First-principles data

1. SrLaPt2P2 (P-3m1, trigonal): DFT-PBEsol formation energy -1.27 eV/atom
2. Zr3PtNiCuAl3 (P-6, hexagonal): DFT-r2SCAN elastic constant C33 189.4 GPa, elastic constant C44 100.5 GPa, Poisson's ratio (Hill average) 0.296, longitudinal speed of sound in a polycrystal 5.694 km/s, transverse speed of sound in a polycrystal 3.064 km/s, elastic Debye temperature 398.6 K
3. montroydite (HgO): HSE06@PBE calculated smallest direct gap 2.634 eV
4. C4H12I4N2 (P-1, triclinic), pressurized to 9 GPa: PET-OMAD-S+D3(BJ) (machine-learned potential) volume 9.7 Å³/atom [experiment: C4H12I4N2 (P-1) at ambient pressure: volume 14.74 Å³/atom (295 K, diffraction)]
5. SnO (Pmn21, orthorhombic), shear strain of +3.6% between the [001] and [010] directions: DFT-r2SCAN (remark: doubtful: the differences between the cells may be largely numerical noise or rounding) electron effective mass 0.35 m_e
6. ZnAu2Ga (P63/mmc, hexagonal), pressurized to 10 GPa: DFT-PBEsol density of states within about 0.2 eV of the Fermi level 0.185 states/eV per atom
7. W2Si (P-31m, trigonal), biaxial ε∥ = +2%, (0001) plane: DFT-PBEsol density of states within about 0.2 eV of the Fermi level 0.421 states/eV per atom, energy relative to the unstrained cell 4.805 meV/atom, mean in-plane stress, positive in tension 2.393 GPa
8. C6H2B2Cl2O4 (P-1), at 2 GPa: r²SCAN+D4 volume 11.4 Å³/atom [experiment: C6H2B2Cl2O4 (P-1) at ambient pressure: volume 13.04 Å³/atom (100 K, diffraction)]
9. Ta2Cr (I4/mmm, tetragonal): DFT-HSE06 formation energy 0.26 eV/atom
10. Y5ScNi2Zn4 (C2/m, monoclinic), biaxial ε∥ = +1%, (001) plane: optB88-vdW calculated band gap 0.00 eV
11. HfTa2VO8 (C222, orthorhombic): MACE-MPA-0 (machine-learned potential) volume 13.5 Å³/atom
12. Zr5CdPb3 (P63/mcm, hexagonal), biaxial ε∥ = -0.5%, (0001) plane: DFT-r2SCAN volume 22.6 Å³/atom
13. Ru2Ir9Co (P4/mmm): PBEsol+DMFT largest lasting moment of a d shell in the paramagnet 0.409 μB, largest instantaneous moment of a d shell 1.569 μB, mass enhancement of the quasiparticles 1.146
14. Sc5Pt4Zn (P4/mmm, tetragonal): MACE-MPA-0 (machine-learned potential) shear modulus (Hill average) 42.32 GPa, Young's modulus (Hill average) 113.2 GPa, elastic constant C11 150.4 GPa, elastic constant C12 100.6 GPa, elastic constant C13 95.91 GPa, elastic constant C33 155.1 GPa
15. LaIrSi2 (Cmcm, orthorhombic): DFT-r2SCAN calculated band gap 0.00 eV [experiment: band gap 0 eV (oC16 (CeNiSi2 type), a metal, no gap)]
16. AgAl3P2Se2 (P-4m2, tetragonal): PBEsol+D3(BJ) (remark: doubtful: it includes the strain energy of another functional's geometry) formation energy -0.47 eV/atom
17. TaNbRu2Cu4 (Pmm2, orthorhombic), uniaxial [001] strain of -1%: DFT-r2SCAN calculated band gap 0.00 eV
18. Ge6SSe3Te2 (P3m1, trigonal), biaxial ε∥ = +1%, (0001) plane: DFT-HSE06 volume 24.3 Å³/atom
19. Co5Cu2 (Immm, orthorhombic): HSEsol calculated band gap 0.00 eV
20. C12H10AgN12 (P-1): r²SCAN+D3(BJ) volume 11.1 Å³/atom
21. Ag3PS4 (Pmn21, orthorhombic), uniaxial [010] strain of -1.2%: PET-OMat-S+D3(BJ) (machine-learned potential) volume 20.5 Å³/atom [experiment: unstrained Ag3PS4 (Pmn21): volume 21.32 Å³/atom (diffraction)]
22. TiIrRhCd (F-43m, cubic): PET-MAD-S 1.6 (machine-learned potential) volume 15.4 Å³/atom
23. AgIn4 (R-3m, rhombohedral): DFT-r2SCAN density 7.829 g/cm³, mean distance to the nearest neighbour 3.094 Å, lattice constant a 3.286 Å, lattice constant c 38.59 Å, mean distance from the In site to its 12 nearest neighbours 3.272 Å
24. Ga4AlAsN6 (R3, rhombohedral): PET-OMat-S+D3(BJ) (machine-learned potential) (remark: without LO-TO splitting) highest zone-center phonon 735 cm-1
25. PbIn2SnO6 (R-3, rhombohedral), pressurized to 3 GPa: DFT (LDA) electron effective mass 0.28 m_e
26. MnP2Se2 (P-3m1): rev-vdW-DF2 magnetic moment 0.41 μB/atom
27. MgVO3 (Cmcm, orthorhombic), biaxial ε∥ = -2%, (010) plane: DFT-HSE06 onset of strong absorption (10 per μm) 4.314 eV, reflectance at 589 nm 8.053 %, refractive index at 589 nm 1.792, extinction coefficient at 589 nm 0.000, refractive index at 193 nm 2.141, extinction coefficient at 193 nm 0.002
28. AlPd3 (Pm-3m, cubic): DFT-PBEsol formation energy -0.63 eV/atom
29. B2 TaRu: LAK density of states within about 0.2 eV of the Fermi level 1.536 states/eV per atom, mean Fermi velocity 3.360 10⁵ m/s
30. Sb2SeS2, freestanding sheet, in-plane εxx = εyy = +3%: DFT-r2SCAN calculated smallest direct gap 1.243 eV
31. CrB-type VB (Cmcm), -4.5% uniaxial strain along [010]: DFT-PBEsol calculated band gap 0.00 eV [experiment: unstrained VB (Cmcm): band gap 0 eV (metallic, no gap)]
32. Ru3Co2Rh3 (Pmm2, orthorhombic), shear strain of +4.5% between the [010] and [001] directions: PET-OMat-S (machine-learned potential) energy relative to the unstrained cell 8.200 meV/atom, shear stress 4.416 GPa